zirconium bismuth antimonide Zr<sub>6</sub>BiSb (Pm-3) by isotropic Eliashberg theory in PBEsol → superconducting critical temperature T<sub>c</sub> from the isotropic Eliashberg equations 12.0 K
CaRhBN (P4/nmm) by isotropic Eliashberg theory in PBEsol → superconducting critical temperature T<sub>c</sub> from the isotropic Eliashberg equations 0.9 K
LiTl<sub>2</sub> intermetallic (I4/mmm) by isotropic Eliashberg theory in r2SCAN → superconducting critical temperature T<sub>c</sub> from the isotropic Eliashberg equations 3.1 K
Nb<sub>2</sub>CN (P6<sub>3</sub>/mmc) by isotropic Eliashberg theory in PBEsol → superconducting critical temperature T<sub>c</sub> from the isotropic Eliashberg equations 6.8 K
ThIrIn5 (P4/mmm) by isotropic Eliashberg theory in PBEsol → superconducting critical temperature T<sub>c</sub> from the isotropic Eliashberg equations 0.1 K
NaCl-type yttrium monosulphide by isotropic Eliashberg theory in PBEsol → superconducting critical temperature T<sub>c</sub> from the isotropic Eliashberg equations 2.6 K; vs experimental value: superconducting temperature = 1.9 K (NaCl type)
magnesium platinum silicide Mg<sub>2</sub>PtSi (P6<sub>3</sub>/mmc) by isotropic Eliashberg theory in PBEsol → superconducting critical temperature T<sub>c</sub> from the isotropic Eliashberg equations 0.0 K
Ba2Nb5O9 (P4/mmm) by isotropic Eliashberg theory in r2SCAN → superconducting critical temperature T<sub>c</sub> from the isotropic Eliashberg equations 0.0 K
Mo<sub>2</sub>PH (P6<sub>3</sub>/mmc) by isotropic Eliashberg theory in PBEsol → superconducting critical temperature T<sub>c</sub> from the isotropic Eliashberg equations 0.0 K
Na<sub>2</sub>Ag intermetallic (I4/mcm) by isotropic Eliashberg theory in PBEsol → superconducting critical temperature T<sub>c</sub> from the isotropic Eliashberg equations 0.0 K
hexagonal Pd<sub>2</sub>As by isotropic Eliashberg theory in PBEsol → superconducting critical temperature T<sub>c</sub> from the isotropic Eliashberg equations 3.1 K; vs experimental value: superconducting temperature = 1.7 K (high-temperature phase, C22)
La4AlCl3 (Pm-3m, cubic) by isotropic Eliashberg theory in PBEsol → superconducting critical temperature T<sub>c</sub> from the isotropic Eliashberg equations 0.4 K
ZrNb3 (Fm-3m) by isotropic Eliashberg theory in PBEsol → superconducting critical temperature T<sub>c</sub> from the isotropic Eliashberg equations 23.2 K; vs experimental value: Nb0.75Zr0.25 (alloy, bcc β, Im-3m): superconducting temperature = 11 K (quenched cast alloy)
NaAuSn intermetallic (Pnma) by isotropic Eliashberg theory in r2SCAN → superconducting critical temperature T<sub>c</sub> from the isotropic Eliashberg equations 0.0 K
CuTe2 (Pa-3) by isotropic Eliashberg theory in PBEsol → superconducting critical temperature T<sub>c</sub> from the isotropic Eliashberg equations 1.0 K; vs experimental value: superconducting temperature = 1.3 K (roughly, by transport and specific heat, on a single crystal)
zirconium aluminum hydride Zr<sub>3</sub>AlH (Pm-3m) by isotropic Eliashberg theory in PBEsol → superconducting critical temperature T<sub>c</sub> from the isotropic Eliashberg equations 2.1 K
NaPb<sub>6</sub>Sn intermetallic (P4/mmm) by isotropic Eliashberg theory in PBEsol → superconducting critical temperature T<sub>c</sub> from the isotropic Eliashberg equations 3.4 K
nickel platinum silicide Ni<sub>2</sub>PtSi (I4/mcm) by isotropic Eliashberg theory in PBEsol → superconducting critical temperature T<sub>c</sub> from the isotropic Eliashberg equations 0.0 K
Mg2Ir3Ge (Cmmm) by isotropic Eliashberg theory in PBEsol → superconducting critical temperature T<sub>c</sub> from the isotropic Eliashberg equations 0.0 K
Ru<sub>2</sub>BeAl intermetallic (Fm-3m) by isotropic Eliashberg theory in PBEsol → superconducting critical temperature T<sub>c</sub> from the isotropic Eliashberg equations 8.0 K
LuCd<sub>2</sub> intermetallic (P6/mmm) by isotropic Eliashberg theory in PBEsol → superconducting critical temperature T<sub>c</sub> from the isotropic Eliashberg equations 0.2 K
Na2AgSn (F-43m) by isotropic Eliashberg theory in PBEsol → superconducting critical temperature T<sub>c</sub> from the isotropic Eliashberg equations 0.2 K
HfPb<sub>2</sub> intermetallic (P6<sub>2</sub>22) by isotropic Eliashberg theory in PBEsol → superconducting critical temperature T<sub>c</sub> from the isotropic Eliashberg equations 0.4 K
CaBeGe (P-6m2) by isotropic Eliashberg theory in PBEsol → superconducting critical temperature T<sub>c</sub> from the isotropic Eliashberg equations 0.4 K
Sc2TlC (R3m) by isotropic Eliashberg theory in PBEsol → superconducting critical temperature T<sub>c</sub> from the isotropic Eliashberg equations 0.4 K
TiNb3CuGe (C2) by isotropic Eliashberg theory in PBEsol → superconducting critical temperature T<sub>c</sub> from the isotropic Eliashberg equations 0.4 K
rhodium copper hydride RhCuH (P4/mmm) by isotropic Eliashberg theory in PBEsol → superconducting critical temperature T<sub>c</sub> from the isotropic Eliashberg equations 0.0 K
Ba<sub>2</sub>PtAu intermetallic (Amm2) by isotropic Eliashberg theory in PBEsol → superconducting critical temperature T<sub>c</sub> from the isotropic Eliashberg equations 0.0 K
L12 NbZn<sub>3</sub> by isotropic Eliashberg theory in PBEsol → superconducting critical temperature T<sub>c</sub> from the isotropic Eliashberg equations 0.0 K
Ac<sub>4</sub>Bi<sub>3</sub>Po (I4/mmm) by isotropic Eliashberg theory in PBEsol → superconducting critical temperature T<sub>c</sub> from the isotropic Eliashberg equations 0.0 K
LiCePd2P2 (P-3m1) by isotropic Eliashberg theory in PBEsol → superconducting critical temperature T<sub>c</sub> from the isotropic Eliashberg equations 0.8 K
δ-niobium dihydride by isotropic Eliashberg theory in PBEsol → superconducting critical temperature T<sub>c</sub> from the isotropic Eliashberg equations 0.4 K